compound & symmetry & case & functional & volume [Å^3/atom] & experiment \\
\hline
manganese(II) oxide (MnO) & F-43m & - & rigid-ion Morse (force field) & 14 & MnO (Fm-3m): volume 10.99 Å³/atom (diffraction) \\
CdNSe3 & R-3 & - & HSE06+D3(BJ) & 20 & - \\
anatase-type zirconia & I4_1/amd & -1.2% biaxial strain in the (110) plane & r²SCAN & 14 & unstrained ZrO2 (P21/c): volume 11.88 Å³/atom (diffraction) \\
Cu3Au-type Pt3In & - & +2.25% uniaxial strain along [111] & PET-OMAD-S (machine-learned potential) & 16 & unstrained Pt3In (Pm-3m): volume 15.86 Å³/atom (diffraction) \\